compound & space group & expt. & theory & B_0 [GPa] \\
\hline
cobalt carbonate (CoCO3) & R-3c, no. 167 & bulk modulus = 125 GPa (calcite structure, powder, 300 K, high-pressure energy-dispersive XRD) & revPBE & 102 \\
diaoyudaoite (sodium beta-alumina) & - & bulk modulus = 150 GPa (β-Al2O3) & rVV10 & 150 \\
AlTa2C MAX phase & - & bulk modulus = 251 GPa (by compression in a diamond-anvil cell) & rev-vdW-DF2 & 199 \\
huntite-type gadolinium iron borate & - & - & r²SCAN+U & 181 \\
A15 Mo3Si & Pm-3n & - & DFT (r2SCAN) & 265 \\
monoclinic ZrO2 & P21/c & bulk modulus = 210 GPa (ZrO2 type, 7-coordinated) & MS2, Reuss's bound, as under hydrostatic pressure & 163 \\
chalcopyrite zinc silicon phosphide & - & bulk modulus = 97.5 GPa (powder) & BLYP & 72 \\
dinickel silicide (Ni2Si) & Pnma, no. 62 & bulk modulus = 147 GPa (Pbnm, third-order Birch-Murnaghan fit to 75 GPa, X-ray diffraction) & OFR2 & 215 \\